With r²SCAN, we obtain for Mn3Mg2O7 (space group P-1, no. 2) a largest site-resolved magnetic moment of 3.13 μ_B, a saturation magnetization of 0.00 T and an E(lowest non-FM order) − E(FM) of -43 meV per magnetic atom.
Calculations on the (011) surface of NaInSn2 (space group P212121) with r²SCAN yield a specific surface energy of 0.51 J/m^2.
Calculations on CaCu2O2 (space group I41/amd) with r²SCAN+rVV10 yield a calculated density of 5.15 g cm⁻³, an energy relative to competing phases of 87 meV/atom and an atomization energy per atom of 4.80 eV atom⁻¹.
Calculations on AuRh2La2 (space group Cmmm, no. 65) with the RPA on formation and cohesion (on r²SCAN's orbitals) yield a RPA energy of formation ΔEf of -0.619 eV atom⁻¹.
With r²SCAN, we obtain for the (112) face of Cu2PdTi2 (space group P4/nmm, no. 129) a specific surface energy of 2.00 J/m^2.
Calculations on BaSiTe3 (space group P-1, no. 2) with HSE yield a calculated band gap Eg of 1.56 eV.
Calculations on SrO2 (space group Immm) with r²SCANh yield a calculated density of 4.38 g cm⁻³ and an energy relative to competing phases of 20 meV/atom. Experiment gives SrO2 (I4/mmm) a density of 4.78 g/cm³.
Calculations on Cu6Sr2As5 (space group I4/mmm, no. 139) with r²SCAN yield a cell volume per atom of 17.8 Å³/atom.
Calculations on Hg8Ca (space group I4/mmm, no. 139) with r²SCAN yield a calculated density of 12.02 g cm⁻³, an energy relative to competing phases of -4 meV/atom, an atomization energy per atom of 0.84 eV atom⁻¹ and a total density of states (TDOS) at EF of 0.34 per eV per atom.
With a test of r²SCAN's magnetic order (no splitting calculated), we obtain for V3Ca5O12 (space group Pnma, no. 62) (remark: not an altermagnet) an average altermagnetic spin splitting (HSE06) of 0.000 eV.
With r²SCAN+rVV10, we obtain for Sn3Ga4O12 (space group P-1, no. 2) a shear modulus of elasticity of 66 GPa and an E of 180 GPa.
Calculations on Ru3Co (space group P-6m2, no. 187) with r²SCAN yield a magnetic moment per atom of 0.41 μ_B/atom.
Calculations on Na3BiO4 (space group P2/c) with G0W0 from r²SCAN yield a calculated smallest vertical QP gap minus fundamental QP gap (G₀W₀ without e–h interaction) of 0.09 eV.
With HSE06+D3, we obtain for CrOF (space group Pmn2_1, no. 31) a formation energy per atom of -2.60 eV atom⁻¹.
Calculations on AlFeLiH6 (space group R3, no. 146) with HSE yield a calculated lowest direct bandgap of 3.23 eV.
Calculations on monoclinic YAM with r²SCAN yield a shear modulus of elasticity of 70 GPa and an E of 181 GPa.
Calculations on Ca5Te4S (space group Immm, no. 71) with HSE yield a calculated band gap Eg of 2.27 eV.
Calculations on K2GeTeO6 (space group Imma, no. 74) with r²SCAN yield a cell volume per atom of 13.3 Å³/atom.
Calculations on niobium phosphide (space group I4_1md, no. 109) with r²SCAN yield a bulk modulus of 195 GPa. In experiments on it, the bulk modulus is 207 GPa (synchrotron XRD in a diamond anvil cell).
With r²SCAN+U, we obtain for ZrV3O9 (space group Cc) (remark: the magnetic order is undecided) a largest site-resolved magnetic moment of 0.58 μ_B, a saturation magnetization of 0.05 T and an E(lowest non-FM order) − E(FM) of 0.3 meV per magnetic atom.
With r²SCAN, we obtain for the (301) face of BeFe2 (space group I4/mcm, no. 140) a specific surface energy of 2.73 J/m^2.
Calculations on the (110) face of tetragonal germanium disulfide (space group I-42d, no. 122) with r²SCAN+rVV10 yield a specific surface energy of 0.60 J/m^2.
With r²SCAN+U, we obtain for MnZnAg2O4 (space group P2/m, no. 10) a magnetic moment per atom of 0.00 μ_B/atom.
Calculations on W2CaO6 (space group Pnma, no. 62) with HSE (remark: the magnetic order is undecided) yield a magnetic moment per atom of 0.11 μ_B/atom.
With r²SCAN, we obtain for Ru4Ta3Mg (space group Pmmm, no. 47) (remark: the magnetic order is undecided) a largest site-resolved magnetic moment of 0.10 μ_B, a saturation magnetization of 0.01 T, an absolute spin polarisation at the Fermi level of 11 % and an E(lowest non-FM order) − E(FM) of 1 meV per magnetic atom.
With HSE, we obtain for ZnMgTeSe (space group R3m, no. 160) a calculated band gap Eg of 2.54 eV.
Calculations on the (010) face of Ga2MnF6 (space group C2/c, no. 15) with r²SCAN+U yield an ionisation energy of 6.87 eV.
Calculations on C6N4 (space group P21/c) with r²SCAN+D4 yield a formation energy per atom of 0.65 eV atom⁻¹.
Calculations on Y2AsS (space group R-3m, no. 166) with r²SCAN yield a magnetic moment per atom of 0.00 μ_B/atom.
With derived from G0W0 from HSE06, we obtain for magnesium tetraphosphide (space group P2_1/c, no. 14) an Eg(G0W0) − Eg(HSE06) of 0.32 eV.
Calculations on sodium indate (space group R-3m, no. 166) with r²SCAN+rVV10 yield a formation energy per atom of -1.93 eV atom⁻¹.
With r²SCAN, we obtain for the (110) face of chalcopyrite copper aluminum disulfide a specific surface energy of 0.64 J/m^2.